| Crystal | Symmetry | System | Functional | Remark | Result | experiment |
|---|---|---|---|---|---|---|
| Sc₂In₂GaN₅ | R3m, No. 160 | -0.75% biaxial strain in the (0001) plane | PET-OMat-S+D3(BJ) (machine-learned potential) | - | volume 11.4 Å³/atom | - |
| KBiHf2O6 | Pmm2 | - | DFT (PBEsol) | - | volume 13.9 Å³/atom | - |
| HfSnS4 | Cmmm | - | DFT (PBEsol) | - | volume 22.5 Å³/atom | - |
| Ti | Fm3̄m, No. 225 | - | DFT (PBE) | - | elastic constant C44 60.76 GPa; Poisson's ratio (Hill average) 0.367; longitudinal speed of sound in a polycrystal 5.708 km/s; transverse speed of sound in a polycrystal 2.619 km/s; elastic Debye temperature 338.7 K | Ti (P63/mmc): longitudinal speed of sound = 6100 m/s, or 6.1 km/s (typical value), transverse speed of sound = 3.1 km/s; Ti (hcp, P63/mmc): Poisson's ratio = 0.33, Debye temperature = 420 K (determined near 4 K) |
| FeB | Pnma, No. 62 | +2.4% uniaxial strain along [010], other dimensions held | WC | - | net magnetic moment 0.55 μB/atom | unstrained FeB (Pnma): saturation moment per atom = 0.56 μB (extrapolated to 0 K) |
| SnO | - | two-dimensional (2D) nanosheet, +3% uniaxial strain along a shortest lattice vector | LDA (VWN) | - | hole mass (harmonic mean over directions) 2.992 m_e | - |
| SnS | - | sheet | revPBE | - | calculated smallest direct gap 1.652 eV | - |
| Ga₂NP | P3m1, No. 156 | at 10 GPa | LAK | - | density of states within about 0.2 eV of the Fermi level 0.042 states/eV per atom | - |
| SnGeSi2O8 | Cmm2 | +3.6% uniaxial strain along [100], other dimensions held | rigid-ion Morse (force field) | - | energy relative to the unstrained cell 16.25 meV/atom; uniaxial stress, positive in tension 14.32 GPa | - |
| MgHgZn2Te4 | P-4m2 | -1.5% uniaxial strain along [100] | PET-OMat-S (machine-learned potential) | without LO-TO splitting | highest zone-center phonon frequency 274 cm-1 | - |
| B1 KCl | - | -1.2% biaxial strain in the (001) plane | DFT (PBEsol) | - | volume 30.1 Å³/atom | unstrained KCl (Fm-3m): volume = 31.08 Å³/atom (298 K, diffraction) |
| WMo3N2 | P-4m2 | P-4m2 order with 33% unlike pairs | rSCAN | doubtful: it includes the strain energy of another functional's geometry | energy relative to the Pmm2 order 0.802 meV/atom | - |
| CoCu₂Al₃ | Fmm2, No. 42 | at 2.5 GPa | DFT (PBE) | - | volume 13.5 Å³/atom | - |
| Mg₂STe | P3m1, No. 156 | - | DFT (PBEsol) | - | elastic constant C33 64.73 GPa; elastic constant C44 12.00 GPa; Poisson's ratio (Hill average) 0.358; longitudinal speed of sound in a polycrystal 4.444 km/s; transverse speed of sound in a polycrystal 2.092 km/s; elastic Debye temperature 232.3 K | - |
| t-ZrO₂ | - | -4.5% biaxial strain in the (100) plane, other dimensions held | DFT (PBE) | doubtful | hole mass (harmonic mean over directions) 1.047 m_e | - |
| PdNi₃Ge₄ | Pm, No. 6 | +1% uniaxial strain along [010] | optB88-vdW | - | density of states within about 0.2 eV of the Fermi level 0.344 states/eV per atom | - |
| PNbO4 | Cmmm | - | PET-OMat-S (machine-learned potential) | - | bulk modulus 246 GPa | - |
| PBr3 | P63 | +1% biaxial strain in the (0001) plane | PBE0 | - | calculated smallest direct gap 4.794 eV | - |
| Sr₃Ti₂HfO₉ | P4/mmm, No. 123 | +1.5% biaxial strain in the (001) plane | DFT (PBE) | - | volume 13.2 Å³/atom | - |
| Pb3HfF10 | Pmmm | - | DFT-LDA | doubtful: it includes the strain energy of another functional's geometry | formation energy -2.94 eV/atom | - |
| LiCaF₃ | Pm3̄m, No. 221 | - | DFT (PBE) | without LO-TO splitting | highest zone-center phonon frequency 535 cm-1 | - |
| LaScO₃ | P2₁/m, No. 11 | - | PW91 | - | mean electron effective mass 0.80 m_e | - |
| YSc5GaN7 | Cm | +1.6% biaxial strain in the (001) plane | DFT (PBEsol) | - | energy relative to the unstrained cell 7.123 meV/atom; mean in-plane stress, positive in tension 6.201 GPa | - |
| CdHgCl2Br2 | P21/m | +1.6% uniaxial strain along [010] | HSE06@PBE | - | calculated band gap 3.16 eV | - |